With PET-OMat-S (machine-learned potential), we obtain for GdScSi₂ in Amm2, orthorhombic a polycrystalline shear modulus in the Voigt-Reuss-Hill approximation of 54.83 GPa, a polycrystalline Young's modulus (Hill) of 136.1 GPa, a Voigt-Reuss-Hill Poisson ratio ν_VRH of 0.241, a vL (polycrystal) of 5.529 km/s, a shear sound speed (polycrystalline) of 3.230 km/s and a Debye temperature (elastic) of 390.2 K.
With GGA-PBE, we obtain for a neutral Pt-on-Bi antisite (Pt_{Bi}) in HfPtBi in I4mm, tetragonal (supercell size: 27 atoms) a DOS within ~0.4 eV of EF of 0.434 states/eV per atom.
Calculations on Y3Sb2As in Immm with SevenNet-l3i5 (machine-learned potential) yield a polycrystalline shear modulus in the Voigt-Reuss-Hill approximation of 30.86 GPa, a polycrystalline Young's modulus (Hill) of 79.92 GPa, a Γ-point frequency of the computational cell's topmost phonon branch of 164.0 1/cm, a mixing enthalpy with respect to Fm3̄m YSb and Fm3̄m YAs of 29.06 meV/atom, a Voigt-Reuss-Hill Poisson ratio ν_VRH of 0.295 and a vL (polycrystal) of 4.306 km/s.
Calculations on a Sn atom occupying an In lattice site (Sn_{In}) in InGaAl₂O₆ in R3, rhombohedral (1 out of 4) with PBE+D3(BJ) (remark: doubtful) yield a total spin magnetic moment of the cell of 0.481 μB and a maximum local spin moment of 0.129 μB.
Calculations on Zn₃SeTe₂ in Cm, monoclinic with r²SCAN (remark: doubtful: it includes the strain energy of another functional's geometry) yield a formation energy of -0.64 eV/atom.
With r2SCAN+D3(BJ), we obtain for Ba substituting for Th in ThCN in C2/m (1 in 8) (remark: doubtful: the cell isn't fully relaxed) a total spin magnetic moment of the cell of 1.556 μB and a maximum local spin moment of 0.197 μB.
With GGA-PBEsol, we obtain for Be2YNbSi2 in P-3m1 (under +2% of biaxial strain in the (0001) plane (on the ordered crystal's own axes)) a DOS within ~0.4 eV of EF of 0.271 states/eV per atom.
With r²SCAN, we obtain for double perovskite Ba₂CaMoO₆ a formation energy of -2.99 eV/atom.
Calculations on a (112̄0) slab of Al₂O₃ in R3m, rhombohedral (7.5-Å-thick slab) with r²SCAN yield a mean nearest-neighbour (NN) spacing of 1.788 Å, a vertical distance between the film's topmost and bottommost nuclei of 7.185 Å and a shortest interatomic distance of 1.698 Å.
With GGA-PBEsol, we obtain for a (112̄0) slab of MgNiO₂ in R3̄m, rhombohedral (4.5-Å-thick slab) a total magnetic moment per atom of 0.33 μB per atom.
With r²SCAN, we obtain for a neutral C vacancy (site 2 of 4) in Ti3Ta3Al2C4 in P3m1 (48-atom cell, from the pure elements) a formation energy E_f of 2.84 eV.
Calculations on a slab cut parallel to the (110) plane of Ca (approximately 14 Å thick, with Ba on the outermost Ca sites) with AM05 yield a DOS within ~0.2 eV of EF of 1.548 states/eV per atom.
With GGA-PBEsol, we obtain for a (100) slab of MgZn₄S₅ in I4̄, tetragonal (12.8-Å-thick slab) a specific surface energy of 1.00 J m⁻².
With GGA-PBEsol, we obtain for a neutral vacancy on the Hf sublattice (V_{Hf}) in HfTiO₄ in P2₁, monoclinic (supercell size: 24 atoms) an average nearest-neighbor outward relaxation at the defect site of 0.153 Å and a largest displacement of a host atom of 0.284 Å.
Calculations on a neutral N-on-Al antisite in GaAlN2 in P3m1 (36-atom cell, from the pure elements) with GGA-PBE (remark: doubtful: it includes the strain energy of another functional's geometry) yield a formation energy E_f of 8.93 eV.
With PET-MAD-S 1.6 (machine-learned potential), we obtain for MgZnF₄ in P4̄2₁m, tetragonal a volume of 11.2 Å³/atom.
With PBE0@PBE, we obtain for a (100) slab of SnSi₂Ge₃ in I4̄m2, tetragonal (hydrogen-terminated film, 8.1 Å thick) a computed minimum vertical band gap of 2.164 eV.
With PBE+D3(BJ), we obtain for V substituting for Mo in WMoSe4 in P-3m1 (1 in 6) a computed largest eigenvalue gap in the neighborhood of the Fermi level of 0.476 eV and a computed HOMO-LUMO energy gap ΔEHL of 0.000 eV. As measured, Mo0.5W0.5Se2 (monolayer, P63/mmc) has an optical gap of 1.57 eV (monolayer, 300 K, photoluminescence).
With GGA-PBE, we obtain for CSi₅ in C2/m, monoclinic a DOS within ~0.4 eV of EF of 0.139 states/eV per atom.
Calculations on the (0001) surface of trigonal Te in P3121 (11.9 Å film) with GGA-PBE yield a mean nearest-neighbour (NN) spacing of 3.112 Å, a vertical distance between the film's topmost and bottommost nuclei of 9.345 Å and a shortest interatomic distance of 3.111 Å.
Calculations on ZnSnO3 in C2/m with SevenNet-0 (machine-learned potential) yield a volume of 12.7 Å³/atom.
Calculations on Mn substituting for Li (site 1 of 2) in TiNb3Li4 in R-3m (under -1% of biaxial strain in the (111) plane, 1 in 16) with GGA-PBEsol yield a cell length a of 8.666 Å, a lattice parameter c of 5.394 Å, an average distance from the dopant site to its 8 nearest neighbors of 2.607 Å and an atomic volume change ΔΩ/Ω0 of -0.091 %.
With MACE-MPA-0+D3(BJ) (machine-learned potential), we obtain for a neutral vacancy on the Te sublattice (V_{Te}) (next to 3 Cd and 1 Mg) in CdMgTe₂ in P3m1, trigonal (36-atom supercell, referenced to the pure elements) a formation energy E_f of 2.59 eV.
Calculations on a Ni atom occupying a Co lattice site (Ni_{Co}) in MnCo₂Ge in Fm3̄m, cubic (x_Ni = 12.5%) with GGA-PBE yield a cell length a of 5.748 Å, an average distance from the dopant site to its 8 nearest neighbors of 2.502 Å and an atomic volume change ΔΩ/Ω0 of 0.856 %.